DFT results

Task: estimate the r²SCAN+rVV10 result for tantalum(V) oxide (Cmmm, no. 65).
Answer: volume 13.7 Å³/atom
As measured, Ta2O5 (Pmmm) has a volume of 12.73 Å³/atom (diffraction).

Task: estimate the GGA-PBEsol result for Ba3Mg2Cu2As4 (P-3m1).
Answer: volume 25.1 Å³/atom

Q: What does OFR2 give for Ta3Ti2 (C2/m, no. 12)?
A: The volume is 17.4 Å³/atom.

Task: estimate the vdW-DF2 result for AsIn3P2 (P63mc, no. 186).
Answer: volume 30.1 Å³/atom

Task: estimate the optB88-vdW result for perovskite potassium trifluorozincate (under 15 GPa pressure).
Answer: volume 12.0 Å³/atom
Experimentally, KZnF3 (Pm-3m) at ambient pressure has a volume of 13.29 Å³/atom (diffraction).

Task: estimate the r²SCAN+SOC result for LaPt2Y (Amm2, no. 38).
Answer: volume 23.6 Å³/atom

Task: estimate the HSE result for chalcopyrite magnesium germanium diarsenide.
Answer: volume 24.7 Å³/atom

Task: estimate the GGA-PBEsol result for vacancy-ordered double perovskite rubidium hexachloroplatinate(IV) (Fm-3m, no. 225).
Answer: volume 26.8 Å³/atom
Measurements on it find a volume of 26.82 Å³/atom (diffraction).

Task: estimate the PBEsol+D3 result for NaSnP (R3m).
Answer: volume 24.8 Å³/atom

Q: What does GGA-PBEsol give for CoLa3Sb (Pm-3m, no. 221)?
A: The volume is 28.1 Å³/atom.

Q: What does MACE-MPA-0 (machine-learned potential) give for BiLuO4 (P2/c, no. 13)?
A: The volume is 13.2 Å³/atom.

Q: What does HSE give for GaAl5N5As (Cm)?
A: The volume is 12.1 Å³/atom.